Task: estimate the HSE06 hybrid DFT result for rhombohedral Y3Co7Ni2 (R-3m).
Answer: net magnetization 1.00 μB per atom

Task: estimate the r2SCAN meta-GGA result for InGa3PNAs2 (Pmm2).
Answer: ΔHf -0.26 eV/atom

Task: estimate the rSCAN result for trigonal MnN2O2 (P-3m1) (remark: doubtful: it includes the strain energy of another functional's geometry).
Answer: ΔHf -1.12 eV/atom

Task: estimate the HISS result for Ru2CoAgAl6 (Amm2).
Answer: near-Fermi-level density of states (DOS, window half-width ≈ 0.2 eV) 0.242 states/eV per atom

Task: estimate the r2SCAN meta-GGA result for Zn3STe2 (P1).
Answer: configurational energy (C222 ordering taken as zero) -5.766 meV/atom

Task: estimate the r2SCAN meta-GGA result for monoclinic ordered Ba1.5Sr1.25Ca0.25Mg (C2/m).
Answer: near-Fermi-level density of states (DOS, window half-width ≈ 0.4 eV) 1.175 states/eV per atom

Task: estimate the GGA-PBEsol result for tetragonal Mn2Fe3Co5 (P4/mmm) (remark: doubtful).
Answer: volumetric mass density 9.308 g/cc and cell parameter along the c axis 17.29 Å

Q: What does GGA-PBEsol give for Au2Ag2In (C2/c)?
A: The ΔHf is -0.13 eV/atom.

Task: estimate the TASK result for tetragonal Ca3Ga2O6 (I4/mmm) (under uniaxial strain of +2% in the [100] direction, other dimensions fixed).
Answer: R at 589 nm 8.239 %, RI at 589 nm 1.805, extinction coefficient k at 589 nm 0.000, RI at 193 nm 2.046 and extinction coefficient k at 193 nm 0.187

Q: What does GGA-PBEsol give for monoclinic Sc2Sn2O7 (C2/m)?
A: The Debye characteristic temperature from elastic data is 398.2 K.

Q: What does SevenNet-0 (machine-learned potential) give for trigonal Ta4V5 (P-3m1)?
A: The incompressibility is 200 GPa.

Q: What does r2SCAN meta-GGA give for cubic CSe2 (Pa-3) (remark: doubtful: it includes the strain energy of another functional's geometry)?
A: The relative energy E_rel (reference: P42/mnm structure) is -14.58 meV/atom.

Task: estimate the optB88-vdW result for monoclinic NbMo2Pt2Ga6 (Cm).
Answer: near-Fermi-level density of states (DOS, window half-width ≈ 0.4 eV) 0.497 states/eV per atom

Q: What does HSE06 hybrid DFT give for AgCuSnTe3 (P21/m) (-1.6% uniaxial strain along [100])?
A: The computed band gap is 0.00 eV.

Task: estimate the PET-OMat-S (machine-learned potential) result for tetragonal Ti2MoCN2 (I4mm) (P = 8 GPa).
Answer: volume per atom 9.7 Å³/atom

Q: What does SevenNet-0 (machine-learned potential) give for tetragonal Hf4CN (I4_1md)?
A: The ΔHf is -1.01 eV/atom.

Task: estimate the DFT-LDA result for orthorhombic Ta2Si2CGe3 (Cmm2) (remark: doubtful: it includes the strain energy of another functional's geometry).
Answer: ΔHf 0.31 eV/atom

Q: What does HISS+SOC give for hexagonal V2CSb (P6_3/mmc) ((0001) biaxial strain, ε = +1.5%)?
A: The computed band gap is 0.00 eV.

Q: What does GGA-PBEsol give for alpha-cristobalite SiO2 (P4_12_12)?
A: The relative energy E_rel (reference: P1 structure) is -35.66 meV/atom.

Q: What does MACE-MPA-0 (machine-learned potential) give for Cd4PbS3Te2 (Cm)?
A: The volume per atom is 31.6 Å³/atom.

Q: What does HSE06+D3 give for Ga2O2ClBr (Pmm2)?
A: The computed minimum direct band gap is 4.159 eV.

Task: estimate the BEEF-vdW result for orthorhombic NdS3 (Cmcm).
Answer: net magnetization 0.73 μB per atom

Task: estimate the r2SCAN+D3(BJ) result for trigonal Hf3PtS8 (P-3m1).
Answer: ΔHf -1.55 eV/atom

Task: estimate the HISS+SOC result for orthorhombic ordered In0.5Ga0.5S0.5Te0.5 (Ima2) (P = 4.5 GPa).
Answer: computed minimum direct band gap 0.444 eV and mh* (harmonic average over directions) 0.210 mₑ

Task: estimate the GGA-PBEsol result for monoclinic Sr3Zn4Si2 (C2/m) ((001) biaxial strain, ε = +2.25%).
Answer: near-Fermi-level density of states (DOS, window half-width ≈ 0.2 eV) 0.446 states/eV per atom, energy relative to the unstrained structure 7.492 meV/atom and half-trace of the in-plane stress tensor (compression negative) 2.317 GPa

Q: What does r2SCAN meta-GGA give for trigonal Ga2AlNAs2 (P3m1) (lattice fixed to that of Ga2AlNP2)?
A: The near-Fermi-level density of states (DOS, window half-width ≈ 0.4 eV) is 0.067 states/eV per atom.

Q: What does GGA-PBEsol give for tetragonal Fe6GaGe (P4/mmm) (+3% biaxial strain in (001), no Poisson relaxation)?
A: The near-Fermi-level density of states (DOS, window half-width ≈ 0.2 eV) is 0.521 states/eV per atom, the spin polarization ratio near the Fermi energy is -61.54 %, the largest on-site spin moment is 2.372 Bohr magnetons, the spin-orbit-induced magnetic anisotropy energy (positive for an easy axis) is -0.007 meV/atom, the magnetocrystalline anisotropy constant K (K > 0 for an easy axis) is -0.089 MJ/m³ and the orbital moment of the most magnetic element is 0.061 Bohr magnetons.

Measurements on Ru2Ge3 (Pbcn) find a volume of 15.11 Å³/atom (diffraction).
Task: estimate the HSE06 hybrid DFT result for Ru2Ge3 (R-3c).
Answer: volume per atom 16.7 Å³/atom

Task: estimate the PET-MAD-S 1.6 (machine-learned potential) result for Cu (Im-3m).
Answer: structural energy difference ΔE relative to the fcc phase 35.24 meV/atom

Task: estimate the HSE06 hybrid DFT result for monoclinic PdTlSe (C2/m).
Answer: computed band gap 0.00 eV

Task: estimate the MACE-MPA-0 (machine-learned potential) result for hexagonal Mg2In2O5 (P6_3/mmc) (remark: without LO-TO splitting).
Answer: ω_max(Γ) 645 cm^-1

Task: estimate the GGA-PBEsol result for rhombohedral Hf3ZrCN2 (R3m) (under uniaxial strain of +4.5% in the [11-20] direction, other dimensions fixed).
Answer: near-Fermi-level density of states (DOS, window half-width ≈ 0.2 eV) 0.485 states/eV per atom, energy relative to the unstrained structure 28.63 meV/atom and applied uniaxial stress (σ > 0 for tension) 15.26 GPa